Computed values

| Compound | Space group | Case | Method | Remark | Volume [Å³ per atom] | expt. |
|---|---|---|---|---|---|---|
| orthorhombic Sc2CrAuC | Cmmm | 120° spin spiral | WC | doubtful | 15 | - |
| Al5N3O3 | Pmm2 | - | DFT (PBEsol) | - | 11 | - |
| monoclinic CsCrSb2S7 | C2 | - | DFT (PBEsol) | - | 29 | - |
| orthorhombic LaYPt4Ni6 | Immm | spins antiparallel between neighbouring (010) planes | DFT (PBEsol) | - | 15 | - |
| trigonal CsGeO6I | P312 | - | AM05 | - | 17 | - |
| hexagonal Sc4C2SbAs | P-6m2 | under biaxial strain of +1% in the (11-20) plane | DFT (PBEsol) | - | 17 | - |
| C2H6Cd | P21/c | - | r2SCAN+D4+SOC | - | 10 | volume = 11.16 Å³/atom (150 K, diffraction) |
| trigonal ZrVN2 | P3m1 | under biaxial strain of -1% in the (0001) plane | r2SCAN meta-GGA | - | 10 | - |
| monoclinic Sr2CaMgCu4Sb4 | C2/m | - | PET-OMAD-S (machine-learned potential) | - | 23 | - |
| tetragonal Ru2Al3 | I4/mmm | - | PET-OMat-S (machine-learned potential) | - | 14 | - |
| orthorhombic In5AlAs3Sb3 | Amm2 | - | DFT (PBEsol) | - | 24 | - |
| monoclinic CsK2Cr3Te6 | C2/m | NM calculation | DFT (PBEsol) | - | 26 | - |
| orthorhombic RuIrNi2Al4 | Pmm2 | under biaxial strain of +0.75% in the (001) plane | DFT (PBEsol) | - | 13 | - |
| orthorhombic FeCo3Ni4 | Immm | under biaxial strain of +0.8% in the (100) plane | EAM (force field) | - | 11 | - |
| LiClF6 | R-3 | - | DFT-LDA | doubtful: it relaxed to a cell whose proportions differ from the given one's by over 8% | 12 | - |
| cubic ScAgLi2 | Fm-3m | - | MS0 | - | 17 | - |
| orthorhombic La2Ni2Ag | Cmmm | - | WC | - | 21 | - |
| cubic Nb7Ge | Pm-3 | - | DFT (PBEsol) | - | 17 | - |
| rhombohedral MgSc2Te4 | R-3m | - | rev-vdW-DF2 | - | 29 | - |
| tetragonal NaAlSi | P4/nmm | under biaxial strain of +1% in the (001) plane | PBEsol+D3(BJ) | - | 20 | unstrained NaAlSi (P4/nmm): volume = 21.03 Å³/atom (diffraction) |
| tetragonal Pb2CaNAs | P4/mmm | - | MS2 | - | 23 | - |
| tetragonal Ti4RuAu | P4/mmm | under uniaxial strain of +1.2% in the [001] direction | PET-OMat-S (machine-learned potential) | - | 16 | - |
| cubic VPd3 | Pm-3m | under uniaxial strain of +3% in the [001] direction | BEEF-vdW | - | 15 | unstrained VPd3 (I4/mmm): volume = 14.34 Å³/atom (diffraction) |
| Ir3PtCu | R3m | at 2.5 GPa | r2SCAN meta-GGA | - | 14 | - |